Calculated properties

compound  symmetry  case  experiment  functional  remark  result
LaAuGa  P63/mmc  -  -  PET-OMat-S (machine-learned potential)  -  bulk modulus K 66 GPa
B11 AgTi  -  under biaxial strain of +3% in the (001) plane  unstrained AgTi (P4/mmm): volume 17.17 Å³/atom (diffraction)  MACE-MPA-0 (machine-learned potential)  -  volume per atom 18 Å³/atom
Cd₂Ca  P6/mmm, hexagonal  -  -  PBE  -  ΔH_f -0.3 eV atom⁻¹
ordered Sc₀.₅Ga₀.₅N  P3m1, trigonal  under biaxial strain of +3% in the (0001) plane  -  RPBE  -  strain energy per atom 15.38 meV atom⁻¹; mean in-plane normal stress in the tension-positive convention 5.677 GPa
dolomite MgCaC₂O₆  R3̄, rhombohedral  (0001) plane strained biaxially by -3%, remaining dimensions unchanged  -  PBEsol  doubtful  effective mass of electrons 2.02 m0
AlB₃N₄  P4̄m2, tetragonal  under biaxial strain of -1.5% in the (100) plane  -  PBE+D3(BJ)  -  volume per atom 7 Å³/atom
calcium oxide (CaO)  -  -  volume 13.92 Å³/atom (298 K, diffraction)  PBEsol  -  volume per atom 14 Å³/atom
Rh  Fm-3m  -  Poisson's ratio 0.26 (fcc, 298 K, annealed), longitudinal speed of sound 6190 m/s, or 6.19 km/s, transverse speed of sound 3470 m/s, Debye temperature 512 K (compiled low-temperature limit)  PBEsol  -  maximum zone-centre phonon frequency ω_max of the modelled cell 237.9 cm-1; Poisson's ratio (Hill) 0.255; longitudinal sound velocity v_l (polycrystalline) 6.479 km s⁻¹; transverse wave speed c_T in a polycrystalline solid 3.717 km s⁻¹; Debye temperature from elastic wave velocities 515.8 K
ordered Ga₀.₅Al₀.₅N  I4̄2d, tetragonal  -  -  PET-OMAD-S (machine-learned potential)  -  bulk modulus K 188 GPa
6H-SiC  P63mc  +1.6% uniaxial strain along [0001]  unstrained SiC (6H, P63mc): band gap 3.0 eV (indirect)  PBE0@PBE  -  calculated E_g 3.5 eV
lithium antimonide (Li₃Sb)  Fm3̄m, cubic  -  -  rSCAN  -  hole eff. mass (directional harmonic avg.) 0.294 m0
rock-salt TiN  Fm-3m  -  volume 9.51 Å³/atom (diffraction)  PBE  -  volume per atom 10 Å³/atom
zinc oxide (ZnO)  -  under biaxial strain of -0.8% in the (0001) plane  unstrained ZnO (P63mc): hole mass 0.59 m_e (overall value)  WC  -  hole eff. mass (directional harmonic avg.) 0.456 m0; strain energy per atom 1.206 meV atom⁻¹; mean in-plane normal stress in the tension-positive convention -1.897 GPa
L12 Pd3Au  Pm-3m  -  -  PET-OMAD-S (machine-learned potential)  -  transverse wave speed c_T in a polycrystalline solid 1.680 km s⁻¹; Debye temperature from elastic wave velocities 228.7 K
SrNaSb  P6̄2m, hexagonal  at the lattice parameters of NaSrAs  -  PBEsol  -  ⟨d_NN⟩ 3.067 Å; average nearest-neighbor distance at the 9-coordinate Sb site 3.136 Å
NiNb₃  Pm3̄m, cubic  -  a = 4.11 Å (L1_2, metastable phase)  PBEsol  -  density ρ 8.834 g/cc; ⟨d_NN⟩ 2.820 Å; a 3.988 Å; average nearest-neighbor distance at the 12-coordinate Nb site 2.820 Å
ordered Mg₂Si₀.₅Ge₀.₅  P4/mmm, tetragonal  -  -  LDA  -  G_H 45.40 GPa; E_VRH 108.0 GPa; maximum zone-centre phonon frequency ω_max of the modelled cell 332.4 cm-1; mixing energy relative to Mg₂Si and Mg₂Ge in the Fm3̄m structure -0.071 meV atom⁻¹; Poisson's ratio (Hill) 0.190; longitudinal sound velocity v_l (polycrystalline) 6.692 km s⁻¹
zinc germanium nitride (ZnGeN₂)  R3̄m, rhombohedral  -  ZnGeN2 (Pna21): highest zone-centre phonon 785.9 cm⁻¹ (single crystal, polarized micro-Raman)  MACE-MPA-0 (machine-learned potential)  without LO-TO splitting  highest phonon wavenumber at q = 0 (without LO–TO splitting) 524 cm-1
rock-salt hafnium nitride  Fm3̄m, cubic  under 3 GPa  HfN (Fm-3m) at ambient pressure: volume 11.53 Å³/atom (diffraction)  PBE  -  volume per atom 12 Å³/atom
zinc-blende ZnS  F-43m  -  volume 19.84 Å³/atom (diffraction)  RPBE+D3  -  volume per atom 20 Å³/atom
PdTe2  P-3m1  at 3 GPa  -  r2SCAN  -  in-plane ρ_0 × λ (⊥ c) 12.17 10⁻¹⁶ Ω m²; out-of-plane (c-axis) ρλ product 13.20 10⁻¹⁶ Ω m²
cesium auride (CsAu)  Pm3̄m, cubic  (110) plane strained biaxially by +2.4%, remaining dimensions unchanged  -  AM05  -  strain energy per atom 4.354 meV atom⁻¹; mean in-plane normal stress in the tension-positive convention 0.720 GPa
Y3TiN4  Pm-3m  -  -  PBEsol  -  bulk modulus K 190 GPa
Ga2AlAs3  I-4m2  -  -  PBEsol  -  volume per atom 23 Å³/atom